Calculated properties

Formula	Space group	Case	Functional	Remark	Result	experiment
MgAg5	P-62m	-	DFT (r2SCAN)	-	density ρ 8.958 g cm⁻³; ⟨d_NN⟩ 2.903 Å; lattice parameter a 5.028 Å; unit-cell edge length c 4.772 Å; mean distance between the silver site and the 12 closest atoms 2.909 Å	-
monoclinic MgWO4	-	+2.25% shear deformation between [100] and [010]	DFT-PBEsol	-	theoretical band gap 3.38 eV	unstrained MgWO4 (wolframite, monoclinic, P2/c): band gap 4.06 eV
Ca2MgNSb	P4/mmm	-	DFT (r2SCAN)	-	lowest optical phonon frequency at Γ (imaginary shown as negative) 79.00 cm^-1	-
SrSbO2Cl	Cmcm	-	r²SCAN+D3(BJ)-ATM	-	formation energy from the elements -2.37 eV/atom	-
GaAlPSb	R3m	-	MN15-L	-	directionally averaged hole effective mass (harmonic mean) 0.193 m_e	-
NaCa2SbO	P4/mmm	-	DFT (LDA)	-	elastic stiffness constant C33 122.8 GPa; elastic stiffness constant C44 48.33 GPa; VRH Poisson's ratio 0.187; polycrystalline longitudinal elastic wave velocity v_l 5.701 km/s; transverse sound velocity v_t of the polycrystalline aggregate 3.537 km/s; Debye temperature derived from elastic moduli 427.7 K	-
InB3N4	P-43m	-1% biaxial strain parallel to (111)	GFN1-xTB (tight binding)	-	strain energy 2.497 meV/atom; average in-plane stress (tensile positive) -4.979 GPa	-
MgAgTe2	Amm2	-	hybrid DFT (HSE06)	doubtful: it relaxed to a cell whose proportions differ from the given one's by over 8%	mean atomic volume 27.4 Å3/atom	-